Calculated properties

| Crystal | Symmetry | Method | Remark | Result | experiment |
|---|---|---|---|---|---|
| orthorhombic LuSF | Cmcm | r2SCAN meta-GGA | - | ρ_calc 7.822 g/cm^3; average nearest-neighbor distance 2.447 Å; average nearest-neighbor distance around Lu (CN = 3) 2.219 Å | LuSF (hexagonal β, P63/mmc): density 6.73 g/cm³ (X-ray density) |
| tetragonal Cu2PtNiAl2 | P4mm | r2SCAN meta-GGA | - | ρ_calc 9.440 g/cm^3; average nearest-neighbor distance 2.496 Å; cell parameter a 3.013 Å; unit-cell parameter c 8.427 Å; mean first-shell distance ⟨R⟩ for the Cu site 2.658 Å | - |
| monoclinic CdI2Cl | C2 | DFT (PBEsol) | - | ρ_calc 4.180 g/cm^3; average nearest-neighbor distance 2.619 Å; cell parameter a 12.68 Å; lattice parameter b 6.289 Å; unit-cell parameter c 9.868 Å; β (conventional cell) 125.8 degrees | - |
| tetragonal LaAuAl6 | P4/mmm | r2SCAN meta-GGA | - | ρ_calc 5.160 g/cm^3; average nearest-neighbor distance 2.685 Å; cell parameter a 4.395 Å; unit-cell parameter c 8.294 Å; mean distance d_avg of the 8 nearest atoms from the Au site 2.618 Å | - |
| rhombohedral zinc telluride | R3m | r2SCAN meta-GGA | - | ρ_calc 5.607 g/cm^3; average nearest-neighbor distance 2.646 Å; cell parameter a 4.318 Å; unit-cell parameter c 42.48 Å; mean distance d_avg of the 4 nearest atoms from the Te site 2.648 Å | ZnTe (F-43m): density 5.72 g/cm³ |
| rhombohedral sodium bismuth sulfide | R-3m | r2SCAN meta-GGA | - | ρ_calc 4.032 g/cm^3; average nearest-neighbor distance 2.637 Å; cell parameter a 4.150 Å; unit-cell parameter c 24.53 Å; mean distance d_avg of the 2 nearest atoms from the Na site 2.570 Å | - |
| wurtzite BeO | P63mc | r2SCAN meta-GGA | - | ρ_calc 3.019 g/cm^3; average nearest-neighbor distance 1.645 Å; cell parameter a 2.694 Å; unit-cell parameter c 4.376 Å; minimum Be–neighbor distance d_min 1.645 Å | density 3.025 g/cm³ (given as specific gravity), a = 2.698, c = 4.38 Å (hexagonal) |
| monoclinic Cs2AcLaSe4 | P2/m | r2SCAN meta-GGA | - | ρ_calc 5.208 g/cm^3; average nearest-neighbor distance 3.223 Å; cell parameter a 7.896 Å; lattice parameter b 4.558 Å; unit-cell parameter c 8.797 Å; β (conventional cell) 107.4 degrees | - |
| Ruddlesden-Popper barium orthostannate | - | HSE06 hybrid DFT | - | ρ_calc 6.643 g/cm^3; average nearest-neighbor distance 2.229 Å; cell parameter a 4.152 Å; unit-cell parameter c 13.26 Å; mean distance d_avg of the 8 nearest atoms from the Ba site 2.851 Å | a = 4.143 Å (neutron powder diffraction); Ba2SnO4 (I4/mmm): density 6.4 g/cm³ (nanostructure, experimental, nanocrystalline powder, hydrostatic in toluene) |
| rhombohedral LiGaH | R-3m | r2SCAN meta-GGA | doubtful | ρ_calc 3.108 g/cm^3; average nearest-neighbor distance 1.729 Å; unit-cell parameter c 15.56 Å | - |
| monoclinic K2SnMg2Te4 | C2/m | r2SCAN meta-GGA | - | ρ_calc 3.980 g/cm^3; average nearest-neighbor distance 2.996 Å; cell parameter a 17.05 Å; lattice parameter b 4.586 Å; unit-cell parameter c 8.574 Å; β (conventional cell) 109.8 degrees | - |
| wurtzite-stannite Cu2HgGeS4 | - | r2SCAN meta-GGA | - | ρ_calc 5.513 g/cm^3; average nearest-neighbor distance 2.297 Å; cell parameter a 7.705 Å; lattice parameter b 6.544 Å; unit-cell parameter c 6.315 Å; average nearest-neighbor distance around Ge (CN = 4) 2.251 Å | density 5.5185 g/cm³ (high-temperature orthorhombic, calculated from X-ray cell), a = 7.688, b = 6.556, c = 6.314 Å (X-ray powder diffraction, on the paper's own axes) |
| hexagonal SrPdAu4 | P-6m2 | r2SCAN meta-GGA | - | ρ_calc 13.13 g/cm^3; average nearest-neighbor distance 2.863 Å; cell parameter a 5.611 Å; unit-cell parameter c 4.555 Å; mean first-shell distance ⟨R⟩ for the Au site 2.800 Å | - |
| cubic sodium thioarsenate | I-43m | HSE06 hybrid DFT | - | ρ_calc 2.551 g/cm^3; average nearest-neighbor distance 2.440 Å; cell parameter a 7.075 Å; mean distance d_avg of the 4 nearest atoms from the As site 2.170 Å | - |
| BaSr3O4 | P63/mmc | r2SCAN meta-GGA | - | ρ_calc 5.361 g/cm^3; average nearest-neighbor distance 2.621 Å; cell parameter a 7.241 Å; unit-cell parameter c 6.333 Å; average nearest-neighbor distance around Ba (CN = 6) 2.622 Å; average nearest-neighbor distance around Sr (CN = 6) 2.622 Å | - |
| triclinic In4AlBi4Sb | P1 | r2SCAN meta-GGA | - | ρ_calc 6.570 g/cm^3; average nearest-neighbor distance 2.807 Å; cell parameter a 6.637 Å; lattice parameter b 8.118 Å; unit-cell parameter c 8.126 Å; average nearest-neighbor distance around Sb (CN = 4) 2.813 Å | - |
| trigonal YKSe2 | P-3m1 | DFT (PBEsol) | - | ρ_calc 4.152 g/cm^3; average nearest-neighbor distance 2.973 Å; cell parameter a 4.115 Å; unit-cell parameter c 7.798 Å; mean distance d_avg of the 6 nearest atoms from the K site 3.311 Å | - |
| trigonal Sr2CaSe3 | P-3m1 | r2SCAN meta-GGA | - | ρ_calc 4.269 g/cm^3; average nearest-neighbor distance 3.067 Å; cell parameter a 4.360 Å; unit-cell parameter c 10.69 Å; mean distance d_avg of the 6 nearest atoms from the Se site 3.084 Å | - |
| triclinic MnGa2SO3 | P1 | HSE06 hybrid DFT | not the ground state | ρ_calc 4.236 g/cm^3; average nearest-neighbor distance 1.936 Å; cell parameter a 4.729 Å; lattice parameter b 5.133 Å; unit-cell parameter c 5.367 Å; average nearest-neighbor distance around S (CN = 3) 2.356 Å | - |
| Co3Pt6Cu2Ni | C2/m | r2SCAN meta-GGA | - | ρ_calc 15.73 g/cm^3; average nearest-neighbor distance 2.628 Å; cell parameter a 4.692 Å; lattice parameter b 8.093 Å; unit-cell parameter c 8.659 Å; β (conventional cell) 100.1 degrees | - |
| Ta3TiW4 | P4/mmm | r2SCAN meta-GGA | - | ρ_calc 16.60 g/cm^3; average nearest-neighbor distance 2.779 Å; cell parameter a 3.217 Å; unit-cell parameter c 12.82 Å; mean distance d_avg of the 8 nearest atoms from the Ti site 2.766 Å | - |
| rhombohedral Ti6VMoC4 | R3m | DFT (PBEsol) | - | ρ_calc 5.362 g/cm^3; average nearest-neighbor distance 2.043 Å; cell parameter a 5.958 Å; unit-cell parameter c 14.57 Å; mean distance d_avg of the 3 nearest atoms from the V site 1.975 Å | - |
| orthorhombic TiTa2C2 | Immm | r2SCAN meta-GGA | - | ρ_calc 11.33 g/cm^3; average nearest-neighbor distance 2.155 Å; cell parameter a 3.131 Å; lattice parameter b 4.359 Å; unit-cell parameter c 9.314 Å; mean distance d_avg of the 4 nearest atoms from the Ta site 2.166 Å | - |
| orthorhombic Ti4Pt4Sn3Si | Pmm2 | r2SCAN meta-GGA | - | ρ_calc 9.871 g/cm^3; average nearest-neighbor distance 2.584 Å; cell parameter a 4.310 Å; lattice parameter b 8.650 Å; unit-cell parameter c 6.118 Å; mean distance d_avg of the 4 nearest atoms from the Sn site 2.682 Å | - |